DFT results

Within MACE-MPA-0 (machine-learned potential), Au5CuSn6 intermetallic (#164) is found to have a G_Hill of 15.96 GPa, an E_Hill of 44.58 GPa, an elastic stiffness c11 of 89.79 GPa, an elastic stiffness c12 of 68.64 GPa, an elastic stiffness c13 of 54.29 GPa and an elastic stiffness c33 of 111.8 GPa.
The (11-20) face of ZnCdSeTe (#160) (6.6 Å film) was studied in revPBE+D3 (remark: doubtful: it includes the strain energy of another functional's geometry), where its surface energy equals 0.51 J m-2.
Within PBE0@PBE, the (11-20) surface of Cd2PI (P3m1) (10.9 Å film) is found to have a theoretical min. direct gap of 2.431 eV.
Within rev-vdW-DF2, a sheet of orthorhombic SnSe (#62) (2 layers) is found to have an ionization energy of 4.55 eV. In experiments on SnSe (orthorhombic (GeS-type, Pnma)), the ionisation energy is 4.92 eV ((100) face, XPS secondary cut-off).
A sheet of SnPtS4 (P2/m) (2 layers) was studied in GGA-PBEsol, where its ionization energy equals 6.16 eV.
Within GGA-PBEsol, Sc2InAl2N5 (scandium indium aluminum nitride) (#12) is found to have a unit-cell edge length a of 10.11 angstrom, a unit-cell parameter b of 3.097 angstrom and a lattice constant c of 7.597 angstrom.
A sheet of 2H-WSSe (#186) (3 layers) was studied in PBE+D3(BJ) (remark: doubtful), where its EA equals 3.30 eV.
A sheet of Sb4S3Te3 (#8) (1 layer) was studied in PET-MAD-S 1.6+D3(BJ) (machine-learned potential), where its energy of cleavage equals 0.31 J m-2.
Within PET-MAD-S 1.6 (machine-learned potential), Al4Ga4Sb7As (#160) is found to have a shear sound speed (polycrystalline) of 2.442 km s⁻¹ and a Debye characteristic temperature from elastic data of 265.2 K.
Within r²SCAN, a neutral vacant selenium site (Va_Se) in orthorhombic PdSe2 (24-atom cell, Pd-rich) (remark: doubtful: it includes the strain energy of another functional's geometry) is found to have an E_f of 0.96 eV.
Al4PAs3 (#38) was studied in GGA-PBEsol, where its theoretical VBM–CBM gap equals 1.17 eV.
The (11-20) face of LaYO3 (lanthanum yttrium oxide) (#156) (7.6 Å film) was studied in PBE0@PBE, where its ionization energy equals 5.77 eV.
Na substituting for Mg in ilmenite-type MgSnO3 (R-3) (1 in 8) was studied in r²SCAN (remark: doubtful: it includes the strain energy of another functional's geometry), where its substitutional energy equals 4.95 eV.
The (11-20) face of LiGaSe2 (lithium gallium selenide) (#160) (8.1 Å film) was studied in optB88-vdW, where its ionization energy equals 5.81 eV.
Within GGA-PBEsol, ZrHfNiCo3Si4 (#3) is found to have a density of states within about 0.4 eV of the Fermi energy of 0.609 states/eV per atom and a mixing energy relative to Co4HfZrSi4 and Ni4HfZrSi4 in the Cmmm structure of 9.471 meV/atom.
Within GGA-PBE, CoAg intermetallic (#187) is found to have a density of states within about 0.2 eV of the Fermi energy of 1.008 states/eV per atom, an average electron speed at the Fermi level of 3.410 10⁵ m/s, a spin polarization P close to the Fermi level of -70.57 % and a maximum local spin moment of 1.852 Bohr magnetons.
Within PET-OMat-S (machine-learned potential), a silver-on-mercury substitution (Ag_Hg) (site 1 of 4) in Hg4Se3Te (#156) (1 in 16) is found to have a substitutional energy of 0.26 eV.
Ge2SSe (#11) was studied in PET-OMat-S (machine-learned potential) (remark: doubtful: it includes the strain energy of another functional's geometry), where its enthalpy of formation equals -0.23 eV/atom.
The (110) face of stishovite (SiO2) (#136) (8.9 Å film) was studied in r²SCAN, where its ionization energy equals 8.07 eV. When SiO2 (amorphous) is measured, the ionisation energy is 9.4 eV.
Within GGA-PBE, a (100) film of CoPt2Ni3 (about 13 Å thick (on the ordered crystal's own axes)) is found to have a unit-cell edge length a of 2.670 angstrom, a unit-cell parameter b of 4.466 angstrom, an average nearest-neighbor distance of 2.536 angstrom and a thickness between the outermost atoms of 10.59 angstrom.
Within GGA-PBEsol, Cd3ZnO4 (cadmium zinc oxide) (#47) is found to have an enthalpy of formation of -1.10 eV/atom.
Within SevenNet-0 (machine-learned potential), the (110) surface of Li (Im-3m) (14.6 Å film) is found to have a surface energy of 0.27 J m-2.
ilmenite NbLiO3 was studied in optB88-vdW (remark: doubtful: it includes the strain energy of another functional's geometry), where its enthalpy of formation equals -2.84 eV/atom. When NbLiO3 (R3c) is measured, the formation enthalpy is -1338 kJ/mol.
Within GGA-PBE, an oxygen-on-nitrogen substitution (O_N) (site 5 of 6) in GaAl5N6 (gallium aluminum nitride) (#156) (1 in 24) is found to have a unit-cell edge length a of 3.150 angstrom, a lattice constant c of 15.24 angstrom, an average bond length at the dopant site (4 nearest neighbors) of 1.965 angstrom and a relative change in volume per atom of 0.864 %.
Within GGA-PBE, BaSrPb6 intermetallic (#225) is found to have a density of states within about 0.4 eV of the Fermi energy of 0.462 states/eV per atom, a G_Hill of 20.12 GPa, an E_Hill of 50.60 GPa, a Hill-averaged Poisson ratio of 0.257, a longitudinal sound velocity vl (polycrystalline) of 2.583 km s⁻¹ and a shear sound speed (polycrystalline) of 1.477 km s⁻¹.
The (110) face of NaC (sodium carbide) (#142) (7.1 Å film) was studied in GGA-PBE (remark: doubtful: it includes the strain energy of another functional's geometry), where its surface energy equals 0.44 J m-2.
Within LAK, ZrTiN2 (zirconium titanium nitride) (#156) is found to have a density of states within about 0.4 eV of the Fermi energy of 0.279 states/eV per atom.
The (11-20) face of SnSi3 (tin silicide) (#156) (6.0 Å film, hydrogen-capped) was studied in GGA-PBEsol, where its EA equals 3.11 eV.
Within MACE-MPA-0+D3(BJ) (machine-learned potential), a neutral In vacancy (next to 4 P) in In6P4SbAs (C222) (24-atom cell, from the pure elements) is found to have an E_f of 3.03 eV.
The (010) face of demicheleite-(I) (BiSI) (#62) (8.3 Å film) was studied in GGA-PBEsol, where its EA equals 4.12 eV. Experimentally, BiSI (Pnma) has an electron affinity of 4.3 eV (film, nanostructure, UPS ionisation energy minus optical gap).
The (11-20) surface of MgInAlO4 (R3m) (6.6 Å film) was studied in PBE0, where its theoretical VBM–CBM gap equals 4.01 eV.
Within optB86b-vdW, a sheet of Bi2Se2Te is found to have an EA of 5.04 eV.